First-principles data

Task: estimate the HSE03 result for ordered Sn₀.₁₂₅Ge₀.₈₇₅ (space group P3m1) (+1.5% (0001) biaxial strain) (remark: doubtful: the step to a band edge, which was taken from another method's bands, may not hold here).
Answer: theoretical band gap 0.00 eV
Experiment gives Sn0.125Ge0.875 (alloy, Fd-3m) a band gap of 0.46 eV (film, 295 K, photoluminescence peak).

Task: estimate the r2SCAN result for ordered PbS₀.₅Te₀.₅ (space group P4/mmm).
Answer: theoretical band gap 0.31 eV

Task: estimate the LDA result for Na₃H₆AsO₇ (space group R3).
Answer: theoretical band gap 3.70 eV

Task: estimate the HSE06@PBE result for ZrSi₃O₈ (space group R3m).
Answer: theoretical band gap 6.15 eV

Task: estimate the HSE06@PBE result for AlLuGa₂O₆ (space group R3).
Answer: theoretical band gap 5.09 eV

Task: estimate the PBE0@PBE result for a sheet of PbSeO3 (-0.75% biaxial strain in its plane).
Answer: theoretical band gap 5.69 eV

Q: What does revPBE give for ordered Mg₀.₅Zn₀.₅O (space group P4/mmm)?
A: The theoretical band gap is 1.67 eV.
When Mg0.5Zn0.5O (alloy) is measured, the band gap is 4.5 eV (film).

Task: estimate the HSE06@PBE result for AlAuCl₄ (space group C2/m) (at 3 GPa).
Answer: theoretical band gap 2.84 eV

Task: estimate the PBEsol result for Al₂Nb₈C₃N₃ (space group P-3m1).
Answer: theoretical band gap 0.00 eV

Task: estimate the LDA result for ordered In₀.₁₂₅Al₀.₈₇₅N (space group Cm) (-0.8% [100] uniaxial strain).
Answer: theoretical band gap 2.79 eV

Q: What does RPBE give for an ultrathin sheet of ReMoSe₄?
A: The theoretical band gap is 0.00 eV.

Task: estimate the PBEsol result for ordered Sn₀.₇₅Si₀.₂₅O₂ (space group C2/m) (+0.5% (001) biaxial strain).
Answer: theoretical band gap 1.21 eV

Task: estimate the r2SCAN result for VTaSe₅ (space group Cmmm).
Answer: theoretical band gap 0.00 eV

Task: estimate the PBEsol result for SiC (space group R-3m).
Answer: theoretical band gap 0.24 eV
Experiment gives SiC (2H) a band gap of 3.33 eV (low temperature).

Task: estimate the PBEsol result for Ga3V3N8 (space group P-6) (+3% uniaxial strain along [0001], other dimensions held).
Answer: theoretical band gap 0.22 eV

Task: estimate the HSE06 result for CdZn2S2Se (space group I-4m2) (+2% uniaxial strain along [100], other dimensions held).
Answer: theoretical band gap 2.38 eV

Q: What does HSE06 give for SiMoO5 (space group Amm2)?
A: The theoretical band gap is 0.00 eV.

Q: What does WC give for In2Ga3P2As3 (space group Imm2) (at 4 GPa)?
A: The theoretical band gap is 0.50 eV.

Q: What does HSEsol give for Ba2TiSnO6 (space group P4/mmm) (-1.2% uniaxial strain along [001])?
A: The theoretical band gap is 3.19 eV.

Task: estimate the WC result for V₂CoS₂Se₂ (space group Cm) (-0.5% (001) biaxial strain).
Answer: theoretical band gap 0.00 eV

Q: What does HSE06 give for ordered ZnSe₀.₅Te₀.₂₅S₀.₂₅ (space group Pmm2)?
A: The theoretical band gap is 1.98 eV.

Task: estimate the LDA result for HfGe2SiO8 (space group P3m1).
Answer: theoretical band gap 3.13 eV

Task: estimate the PBE+D3(BJ) result for ordered W₀.₅Mo₀.₅S₂ (space group P-6m2) (+1.5% (0001) biaxial strain).
Answer: theoretical band gap 0.67 eV
Experiment gives unstrained W0.5Mo0.5S2 (alloy, P63/mmc) a band gap of 1.4 eV (photoluminescence at ambient conditions).

Q: What does r2SCAN give for an ultrathin sheet of Sn₃HfS₈ (in-plane ε_xx = ε_yy = -1%)?
A: The theoretical band gap is 1.29 eV.

Q: What does SCAN give for A15 Nb3Al (space group Pm-3n)?
A: The theoretical band gap is 0.00 eV.
Experiment gives it a band gap of 0 eV (a metal, no gap).

Q: What does HSE06@PBE give for InCl (space group Cmcm) (+2.4% [010] uniaxial strain)?
A: The theoretical band gap is 1.27 eV.

Q: What does HSE06@PBE give for SiO₂ (space group Pnma)?
A: The theoretical band gap is 7.22 eV.
As measured, SiO2 (quartz, P3121) has a band gap of 9.3 eV (single crystal, 298 K, indirect).

Q: What does PBEsol+D3(BJ) give for ordered Ga₀.₅Al₀.₅N (space group P3m1)?
A: The theoretical band gap is 2.83 eV.

Task: estimate the SCAN result for Sr2TiSnO6 (space group P4/mmm) (-0.5% uniaxial strain along [100]).
Answer: theoretical band gap 3.30 eV

Task: estimate the HSE06@PBE result for rutile SnO₂ (at 6 GPa).
Answer: theoretical band gap 3.34 eV
Experimentally, SnO2 (P42/mnm) has a band gap of 3.6 eV (n-type).

Task: estimate the PBEsol result for Cu2ZnSnSe4 (space group I-42m) (-1% uniaxial strain along [001]).
Answer: theoretical band gap 0.00 eV
Experimentally, unstrained Cu2ZnSnSe4 (I-4) has a band gap of 1.0 eV (direct).

Q: What does r2SCAN give for ordered PbHf₀.₅Ti₀.₅O₃ (space group P4mm)?
A: The theoretical band gap is 2.06 eV.